Simulation summary

RbMnSb (P4/nmm) was studied in r²SCAN, where its largest atomic magnetic moment equals 4.30 μB, its magnetization equals 0.00 T and its energy of the lowest non-ferromagnetic order relative to the ferromagnetic state equals -245 meV per magnetic atom. Measurements on it find an ordered moment of 4.22 μB (for Mn, at 9.9 K, by neutron diffraction). post-perovskite calcium iridate was studied in r²SCAN (remark: the magnetic order is undecided), where its largest atomic magnetic moment equals 0.41 μB, its magnetization equals 0.00 T, its abs(P(EF)) equals 0.0 % and its energy of the lowest non-ferromagnetic order relative to the ferromagnetic state equals -2.3 meV per magnetic atom. In experiments on it, the saturation moment per atom is 0.008 μB (polycrystal, 5 K, SQUID magnetometry). MnIrAl2 (P4/mmm) was studied in r²SCAN, where its largest atomic magnetic moment equals 2.91 μB, its magnetization equals 0.57 T, its abs(P(EF)) equals 24 % and its energy of the lowest non-ferromagnetic order relative to the ferromagnetic state equals 23 meV per magnetic atom. Within r²SCAN, Ti2Cu2Ga (P4/mbm) is found to have a largest atomic magnetic moment of 0.32 μB, a magnetization of 0.00 T, an abs(P(EF)) of 0.0 % and an energy of the lowest non-ferromagnetic order relative to the ferromagnetic state of -7 meV per magnetic atom.